Simulation summary

crystal & space group & theory & remark & calculated band gap [eV] & measured \\
\hline
ordered MoTe0.5Se1.5 & Pbcm, #57 & r²SCAN+rVV10 & - & 0.94 & MoTe0.5Se1.5 (alloy, P63/mmc): optical gap 1.42 eV (1 layer, photoluminescence peak) \\
AgAl3As2Te2 & P-4m2, #115 & evGW0 & - & 1.97 & - \\
Na2TiTeO6 & R3, #146 & r²SCANh & - & 4.20 & - \\
DyCu6O8Cl & Fm-3m, #225 & DFT-HSE06 & 4f levels left out & 0.00 & - \\
YRh3 & P63/mmc, #194 & DFT-r2SCAN & - & 0.00 & band gap 0 eV (CeNi3 type, a metal, no gap) \\
Sr3Zr2O7 & Cmcm, #63 & DFT-HSE06 & - & 5.08 & - \\
Sc5Bi4Se & I4/mmm, #139 & r²SCAN+rVV10 & - & 0.00 & - \\
La3IrO7 & Cmcm, #63 & DFT-HSE06 & - & 1.38 & - \\
Ag8Se & Cmmm & DFT-HSE06 & - & 0.00 & - \\
Na3GeTaSi3O12 & Cc, #9 & DD-RSH-CAM with spin-orbit coupling & - & 8.06 & - \\
murdochite-type Ni6MnO8 & - & DFT-HSE06 & - & 3.40 & - \\
Mn2SnS4 & Pnma, #62 & DFT-HSE06 & - & 2.03 & - \\
Sr3Rh(CN)3 & P63/m & DFT-HSE06 & - & 1.44 & - \\
Cu2AlBSe4 & I-4, #82 & DFT-HSE06 & - & 2.64 & - \\
PrCd3P3 & P63/mmc, #194 & DFT-HSE06 & 4f levels left out & 1.00 & - \\
forsterite (Mg2SiO4) & - & r²SCANh & - & 6.62 & band gap 8.7 eV (forsterite, 300 K, normal-incidence specular reflectance) \\
β-NaFeO2-type MgSnN2 & - & DFT-HSE06 & - & 2.32 & MgSnN2 (alloy, Fm-3m): band gap 2.3 eV \\
SrZrN2 & P4/nmm, #129 & DD-r²SCANH with spin-orbit coupling & - & 2.68 & - \\
Nd2CF2 & P-3m1, #164 & DFT-HSE06 & 4f levels left out & 1.58 & - \\
TbCuSb2 & P4/nmm, #129 & DFT-r2SCAN & 4f levels left out & 0.00 & - \\
CuCd2InS4 & I-42m, #121 & DFT-HSE06 & - & 1.46 & - \\
Zn4O3Te & I-42m, #121 & an optimally tuned hybrid with spin-orbit coupling & - & 1.79 & - \\
Ag2SnTeS2 & Cmc21, #36 & an optimally tuned hybrid with spin-orbit coupling & - & 1.33 & - \\
Nd4B4O11F2 & C2/c, #15 & DFT-HSE06 & 4f levels left out & 6.88 & - \\
LaSnF7 & P21/c, #14 & DFT-HSE06 & - & 7.83 & - \\
InGeTe3 & R-3, #148 & an optimally tuned hybrid with spin-orbit coupling & - & 0.95 & - \\
InSbF6 & R-3, #148 & DFT-HSE06 & - & 3.93 & - \\
SnH6S2Cl6 & P213, #198 & DFT-HSE06 & - & 3.87 & - \\
Sc2(CN2)3 & R-3c, #167 & DD-RSH-CAM & - & 5.94 & - \\
NaLa5Te8 & I-4, #82 & DFT-PBEsol & - & 1.07 & - \\
Sr8Bi4OF2 & I4/mmm, #139 & DFT-HSE06 & - & 1.46 & - \\
MgCd7Se8 & F-43m & DD-RSH-CAM with spin-orbit coupling & - & 2.15 & - \\